DFT results

- Nb14ZnSn in P4/mmm, neutral V_Nb center (site 1 of 5), 32-atom cell, chemical potentials of the pure elements: r²SCAN E_form 1.98 eV
- Zr3NbBi, (001) surface slab, thickness t ≈ 11 Å (ordered-cell indices): HSE06 electron work function 4.18 eV
- Sr2ZnO3 in Immm, N substituting for O (next to 1 Zn), 1 in 15: HSE06 substitution energy E_sub 5.10 eV
- Bi2Se2Te in R3m, sheet, 1 layer: r2SCAN+D3(BJ) (remark: doubtful) VBM depth below vacuum 5.63 eV
- Pt2GeSn in Pmmn: HSE06 electronic density of states near the Fermi level (within about 0.4 eV) 0.306 states/eV per atom
- Y5Au2Sb in I4/mcm, Li_Au center, 1 out of 8: PBEsol electronic density of states near the Fermi level (within about 0.4 eV) 0.939 states/eV per atom
- In4Ga2AlP7 in R3m, neutral V_In center (site 4 of 4), 42-site supercell: LDA maximum spin magnetic moment on a single atom 0.211 μ_B
- Mg2Sc2Pt3 in R-3m, neutral Sc_Pt center (14-fold site), 49-site supercell: HSE12s electronic density of states near the Fermi level (within about 0.4 eV) 0.436 states/eV per atom
- MgCu2GeSe4 in I-42m, (100) face, film thickness 11.4 Å: HSE06 average nearest-neighbor distance 2.356 angstrom, film thickness t from the outermost nuclear positions 11.72 angstrom, minimum atomic pair distance r_min 2.257 angstrom
- Al6N3P2As in Pm, neutral N_P center (site 1 of 2), 24-atom cell, chemical potentials of the pure elements: PET-MAD-S 1.6 (machine-learned potential) E_form -0.93 eV
- Sr4IrAu in P4/mmm, (101) surface, 16.9 Å film: LDA electronic density of states near the Fermi level (within about 0.2 eV) 0.394 states/eV per atom
- CrSeBr in P3m1: rVV10+SOC maximum spin magnetic moment on a single atom 3.013 μ_B, maximum magnitude of the site-projected orbital moment 0.003 μ_B
- Mg2Sc2Au2AgZn in P-4m2, neutral Ag-on-Au antisite (site 2 of 2), 32-atom cell: r2SCAN+D3(BJ) electronic density of states near the Fermi level (within about 0.4 eV) 0.490 states/eV per atom
- Sr2NiO3Cl in P4/nmm: PBEsol E_f -2.13 eV atom⁻¹
- RbAuC2 in P4/mmm, (110) face, film thickness 15.8 Å: PET-OMat-S (machine-learned potential) surface energy γ 0.09 J/m^2
- V2CrS6 in P-1, Mo_Cr center, 1 out of 4: PBEsol+DMFT largest paramagnetic-state d-shell local moment at long times 2.452 μ_B, instantaneous d-shell moment (maximum over sites) 2.873 μ_B
- MgNi4P2 in P42/mnm, neutral V_Ni center, 28-atom cell, chemical potentials of the pure elements: PBEsol E_form 1.49 eV
- RaSr3S4 in Cmmm, neutral Sr_i center, 32-atom cell, chemical potentials of the pure elements: rev-vdW-DF2 (remark: doubtful: it includes the strain energy of another functional's geometry) E_form 3.66 eV
- Ti2MoAl5 in P4/mmm, Hf_Ti center (site 2 of 2), 1 out of 8: r2SCAN+SOC substitution energy E_sub 0.29 eV
- Fe2As2TeSe in P-1: r²SCAN (remark: doubtful) harmonic average of the effective mass of holes over crystal directions 1.330 m0
- HfTi2Fe3Ir3Ga3 in Imm2: r²SCAN E_f -0.57 eV atom⁻¹
- Nb5C2 in C2/c, (001) face, film thickness 13.6 Å: PBEsol electron work function 3.53 eV
- Y3Fe4Ga4 in I-43m: PBEsol (remark: without LO-TO splitting) highest Γ-point phonon frequency 381 cm^-1
- Ta2NbSbO10 in Cm, N substituting for O (site 2 of 8), 5% N: r²SCAN total spin moment per cell 0.999 μ_B, maximum spin magnetic moment on a single atom 0.573 μ_B
- LaSc3Al8 in P3m1, Hf_Sc center (next to 12 Al, 1 La and 3 Sc), 1 out of 9: HSE06 substitution energy E_sub 0.17 eV
- Mo3S5Te, two-dimensional structure: PBEsol (remark: doubtful) VBM depth below vacuum 5.33 eV
- Sn4Te3Se in Pm-3m: r²SCAN highest phonon frequency at q = 0 for the cell used in the calculation 78.18 cm^-1
- Y2MnGa3 in P63/mmc, (10-10) surface, 4.8 Å film: r²SCAN magnetic moment per atom 0.59 μB per atom
- C15 LuRh2 in Fd-3m: r²SCAN unit-cell edge length a 7.415 angstrom [measured: a = 7.355 Å (diffraction)]
- Cd2Zn2S3Se in P3m1, neutral Cd_Zn center (next to 4 S), 32-site supercell: HSE06@PBE calculated widest band gap in the vicinity of the Fermi level 2.164 eV, calculated energy gap between occupied and unoccupied states 2.164 eV
- BaPtAuBi2 in P21/m, (100) face, film thickness 10.0 Å: r2SCAN+SOC (remark: doubtful: it includes the strain energy of another functional's geometry) surface energy γ 0.54 J/m^2
- Ta3NbC2N2 in P-6m2, neutral Ta_Nb center, 32-atom cell, chemical potentials of the pure elements: HSE06 (remark: doubtful: it includes the strain energy of another functional's geometry) E_form -0.08 eV